Computed values

crystal, space group, theory, volume [Å³ per atom], expt.
TiCr6Mn2, "C2/m, no. 12", r2SCAN meta-GGA, 13.5, -
B-type Lu2Si2O7, -, r2SCAN meta-GGA, 11.5, "Lu2Si2O7 (C2/m): volume 12.51 Å³/atom (293 K, diffraction)"